DFT results

Crystal, Symmetry, System, measured, Method, Remark, Result
Pt3Fe, Pm-3m, on the lattice of Ni3Fe, -, DFT-LDA, doubtful, average Fermi velocity 3.594 10⁵ m/s; spin polarization near the Fermi level -9.90 %
AlBiPAs, Pmm2, -, -, DFT (PBE), -, average Fermi velocity 5.515 10⁵ m/s
HfBaO2, R3m, -, -, DFT (PBEsol), -, average Fermi velocity 2.030 10⁵ m/s
BiI (bismuth(I) iodide), Pm-3m, -, -, r2SCAN+D3(BJ), -, average Fermi velocity 8.060 10⁵ m/s; ΔE (vs. C2/m phase) 651.2 meV/atom
δ′-NbN, P63/mmc, -, -, PW91, doubtful, average Fermi velocity 4.444 10⁵ m/s
NiAs-type scandium monotelluride, -, "+3% biaxial strain in the (0001) plane, other dimensions held", -, DFT-LDA, doubtful, average Fermi velocity 3.198 10⁵ m/s
GaCuOTe, R3m, at 2 GPa, -, PBE+D4, doubtful, average Fermi velocity 5.901 10⁵ m/s
Mg3Sn, Pm-3m, -, -, DFT (PBEsol), doubtful, average Fermi velocity 9.644 10⁵ m/s
ordered Zr0.5Ti0.5N, P-6m2, started as P-6m2, -, WC, doubtful, average Fermi velocity 4.172 10⁵ m/s
CrTiCN, P4/mmm, on the lattice of TiHfCN, -, DFT (PBE), -, average Fermi velocity 2.721 10⁵ m/s; maximum local spin moment 2.660 μB
HfTiN2, P-6m2, -, -, r2SCAN+SOC, doubtful, average Fermi velocity 4.110 10⁵ m/s
L21 AlFeCo2, -, +1.5% uniaxial strain along [001], "CoFe0.5Al0.5 (Pm-3m): ordered moment = 2.68 μB (film, 10 nm, for Fe, 300 K, XMCD sum rules)", revTPSS, -, average Fermi velocity 6.811 10⁵ m/s; maximum local spin moment 2.763 μB